crystal & symmetry & case & experiment & theory & remark & result \\
\hline
CoNi$_{2}$InSb & P-6m2, No. 187 & $\mathrm{Ni_{Sb}}^{×}$ center, calculated in a cell of 30 atoms & - & HSE06 hybrid DFT & - & spin polarisation near the Fermi level -23.44 %; net spin moment of the cell 12.63 μB; largest spin moment on one atom 1.710 μB \\
RhNi2Pt2 & C2/m & - & - & GGA-PBEsol & - & spin polarisation near the Fermi level -15.20 %; largest spin moment on one atom 0.564 μB; energy of mixing from RhNi4 and RhPt4 in the I4/m structure -35.35 meV/atom \\
MnCr2TeO8 & Cmmm & neutral O vacancy (next to 2 Cr and 1 Te), 24-atom cell & - & r²SCAN+rVV10 & not the ground state; doubtful: the average over energy may be far from the value at the Fermi level itself, and can even change the other way & spin polarisation near the Fermi level 93.04 % \\
NdAl₂Ge₂ & P3̄m1 & - & - & GGA-PBEsol & - & spin polarisation near the Fermi level 84.31 %; largest spin moment on one atom 3.334 μB \\
VPt$_{12}$Pd$_{3}$ & P4/mmm, No. 123 & $\mathrm{Fe_{Pt}}$ center (site 2 of 5), x_Fe = 4.17% & - & r2SCAN meta-GGA & - & spin polarisation near the Fermi level 1.24 %; net spin moment of the cell 10.54 μB; largest spin moment on one atom 3.606 μB \\
Ni2Ge & P63/mmc & Cr substituting for Ge, 25% Cr & - & HSE06 hybrid DFT & - & spin polarisation near the Fermi level -11.70 %; largest spin moment on one atom 3.197 μB \\
CaCoMnGe$_{2}$(100) slab & I-4m2, No. 119 & 5.9 Å slab & - & HSEsol & doubtful & spin polarisation near the Fermi level 44.50 % \\
Ba$_{2}$TiRuO$_{6}$ & Fm-3m, No. 225 & - & - & r2SCAN meta-GGA & - & spin polarisation near the Fermi level -97.87 %; shear modulus (Hill average) 105.1 GPa; Young's modulus (Hill average) 264.7 GPa; elastic constant C11 316.8 GPa; elastic constant C12 116.9 GPa; elastic constant C44 108.6 GPa \\
CoPd(11-20) slab & P-6m2, No. 187 & 4.0 Å slab & - & r2SCAN meta-GGA & doubtful & spin polarisation near the Fermi level -70.11 % \\
Ti$_{2}$Co$_{3}$Al$_{2}$(11-20) slab & R3m, No. 160 & 6.9 Å slab & - & r2SCAN meta-GGA & doubtful: two programs disagree under PBEsol & spin polarisation near the Fermi level -9.06 % \\
Gd2Au2Sn & P4/mbm & (100) surface, 3.9 Å film & - & HSE03 & - & spin polarisation near the Fermi level 17.70 %; largest spin moment on one atom 7.206 μB \\
α-titanium(III) oxide & - & $\mathrm{Cr_{Ti}}$ center, x_Cr = 12.5% & - & r2SCAN meta-GGA & - & spin polarisation near the Fermi level -1.30 %; net spin moment of the cell 2.085 μB; largest spin moment on one atom 2.464 μB \\
Rb$_{2}$VCl$_{5}$Br & I4mm, No. 107 & - & - & r2SCAN meta-GGA & - & spin polarisation near the Fermi level 99.29 % \\
CrIr(110) slab & P4/mmm, No. 123 & 16.8 Å slab & - & TASK & doubtful: the run may have ended in a false, metastable or unconverged electronic or spin state & spin polarisation near the Fermi level 44.97 %; largest spin moment on one atom 3.722 μB \\
Sr2TiRuO6 & Fm-3m & Al substituting for Ru, 1 in 4 & - & r2SCAN meta-GGA & - & spin polarisation near the Fermi level -99.23 %; net spin moment of the cell 7 μB; largest spin moment on one atom 1.389 μB \\
FeCoAs$_{4}$ & P2/m, No. 10 & $\mathrm{V_{As}}^{×}$ center (next to 1 As, 2 Co and 1 Fe), calculated in a cell of 24 atoms & - & TM & - & spin polarisation near the Fermi level 11.42 %; net spin moment of the cell 1.016 μB; largest spin moment on one atom 0.828 μB \\
RuIr$_{2}$Co(110) slab & P4/mmm, No. 123 & 5.7 Å slab & - & GGA-PBEsol & doubtful & spin polarisation near the Fermi level -31.53 % \\
MgV4O8 & Pm & neutral O vacancy (site 5 of 8), 26-atom cell & - & r2SCAN meta-GGA & doubtful: the average over energy may be far from the value at the Fermi level itself, and can even change the other way & spin polarisation near the Fermi level 90.57 % \\
PrAgSb$_{2}$ & P4/nmm, No. 129 & - & ordered moment = 2.95 μB (for Pr, 1.4 K, neutron powder diffraction) & GGA-PBEsol & - & spin polarisation near the Fermi level 86.37 %; largest spin moment on one atom 1.971 μB \\
Fe$_{2}$CoNi$_{3}$(010) slab & Cmmm, No. 65 & 10.4 Å slab & - & GGA-PBEsol & doubtful & spin polarisation near the Fermi level -68.41 % \\
CrNi$_{5}$Zn$_{4}$(110) slab & P4/mmm, No. 123 & 5.5 Å slab & - & HSEsol & - & spin polarisation near the Fermi level 8.29 %; largest spin moment on one atom 3.776 μB \\
Ti$_{2}$V$_{2}$C$_{3}$(001) slab & C2/m, No. 12 & 14.8 Å slab & - & HSE06 hybrid DFT & - & spin polarisation near the Fermi level 45.01 %; largest spin moment on one atom 1.167 μB \\
Cu$_{2}$Ti$_{3}$CrS$_{8}$ & R-3m, No. 166 & $\mathrm{Sb_{S}}$ center (next to 1 Cu and 3 Ti), substitution level 1/16 & - & r2SCAN meta-GGA & not the ground state; doubtful & spin polarisation near the Fermi level 11.09 %; net spin moment of the cell 6.174 μB \\
post-perovskite calcium iridate & - & - & - & GGA-PBEsol & - & spin polarisation near the Fermi level -5.55 % \\